crystal  space group  case  functional  remark  result  experiment
Lu2AsTe  P-6m2  -  r²SCAN  -  density of states within about 0.4 eV of the Fermi level 0.383 states/eV per atom; energy relative to the P63/mmc order 112.7 meV/atom  -
CaGa4O7  C2/c  +1.6% uniaxial strain along [100]  HSE  -  computed band gap 4.5 eV  -
Ga5PAs4  Imm2  +1.5% biaxial strain in the (001) plane  r²SCAN  -  volume 23 Å³/atom  -
Ga5Al3P8  Amm2  -  r²SCAN  -  volume 20 Å³/atom  -
Rb2PdH6  Fm-3m  +1% biaxial strain in the (001) plane, other dimensions held  HSE  doubtful  hole mass (harmonic mean over directions) 4.254 m_e  -
Zn3WN4  I-42m  -  MACE-MPA-0 (machine-learned potential)  -  lowest optical phonon at the zone centre (negative if imaginary) 130.0 cm⁻¹  -
GdPt3Ge  P4mm  -  HSE  -  energy of formation -1.0 eV/atom  -
Sr3Zn2P4  C2/m  -  PET-MAD-S 1.6 (machine-learned potential)  -  shear modulus (Hill average) 36.62 GPa; Young's modulus (Hill average) 90.05 GPa; Poisson's ratio (Hill average) 0.230; longitudinal speed of sound in a polycrystal 4.994 km/s; transverse speed of sound in a polycrystal 2.959 km/s; elastic Debye temperature 343.9 K  -
α-PbO2-type tin(IV) oxide  Pbcn  +2.4% uniaxial strain along [001], other dimensions held  TASK  -  onset of strong absorption (10 per μm) 4.788 eV; reflectance at 589 nm 9.621 %; refractive index at 589 nm 1.899; extinction coefficient at 589 nm 0.000; refractive index at 193 nm 2.120; extinction coefficient at 193 nm 0.377  unstrained SnO2 (P42/mnm): refractive index 2 (mean index)
FeP4  C2221  -  HSE  -  energy of formation -0.3 eV/atom  -
Cr3Te4  R-3  -  GGA-PBEsol  -  elastic constant C44 34.72 GPa; Poisson's ratio (Hill average) 0.339; longitudinal speed of sound in a polycrystal 3.253 km/s; transverse speed of sound in a polycrystal 1.604 km/s; elastic Debye temperature 192.2 K  -
Ni2AuIn  P4/mmm  -  HSE  -  density of states within about 0.2 eV of the Fermi level 0.174 states/eV per atom; mean Fermi velocity 6.996 10⁵ m/s  -
Na2MnF6  P-31m  spins alternating (0001) planes  LDA  -  net moment 0.0 μB/atom  -
CaCuBi  P63mc  -  GGA-PBEsol  without LO-TO splitting  top optical phonon 224 cm-1  -
silver tetrachloroaurate  C2/m  -  HSE06+BSE  -  binding energy of the lowest direct exciton 0.800 eV; energy of the lowest bright exciton 1.364 eV; onset of strong absorption (10 per μm) 1.405 eV  -
diphosphorus trisulfide  Pnma  -  r2SCAN+D3(BJ)  -  energy of formation -0.1 eV/atom  P2S3 (phase not stated): formation enthalpy -19.2 kcal/mol (relative to white phosphorus)
Zr2Pt2GaAl  P-6m2  +6.75% shear strain between [1-100] and [0001]  r²SCAN  -  computed band gap 0.0 eV  -
perovskite SrNbNO2  -  -  PET-MAD-S 1.6 (machine-learned potential)  -  elastic Debye temperature 609.0 K  -
TiTaMo4  F-43m  -  SevenNet-0 (machine-learned potential)  -  shear modulus (Hill average) 25.88 GPa; Young's modulus (Hill average) 74.26 GPa; elastic constant C11 215.1 GPa; elastic constant C12 176.7 GPa; elastic constant C44 31.65 GPa; Poisson's ratio (Hill average) 0.435  -
NiCu4Al2  I4mm  -  optB86b-vdW  doubtful: it includes the strain energy of another functional's geometry  energy of formation -0.1 eV/atom  -
CdHg3Ge2Si2P8  C2  -  optB86b-vdW  -  density of states within about 0.4 eV of the Fermi level 0.195 states/eV per atom  -
SnMoSe4  Cm  at 8 GPa  r2SCAN+rVV10  -  volume 20 Å³/atom  -
Fe2Ga3  P-3m1  -  GGA-PBEsol  -  net moment 0.7 μB/atom  -
cubic MgTi2O4  -  -  BEEF-vdW  -  density of states within about 0.4 eV of the Fermi level 0.534 states/eV per atom; spin polarisation near the Fermi level 57.41 %; largest spin moment on one atom 0.742 μB  -
Ba2CoCuN  P4/mmm  -  r2SCAN+rVV10  -  density of states within about 0.2 eV of the Fermi level 0.443 states/eV per atom  -
Mn2AuSnS4  I-42m  -  LDA  -  net moment 0.0 μB/atom  -
PbZn3SSe3  Pmm2  -  HSE  -  computed smallest direct gap 2.260 eV; hole mass (harmonic mean over directions) 0.641 m_e  -
iron platinum  Pm-3m  -  GGA-PBEsol  not the ground state  energy of formation 0.0 eV/atom  FePt (P4/mmm): formation enthalpy -45.9 kJ/mol (give or take 0.02)
VMnAl2  P4/mmm  -  HSE  -  computed band gap 0.0 eV  -
TaAu  Cmme  -  r²SCAN  -  energy of formation -0.1 eV/atom  -
RuPt4NiSi4  Amm2  -  HSE  -  computed band gap 0.0 eV  -
IrNi  I41/amd  -  r²SCAN  -  bulk modulus 307 GPa  -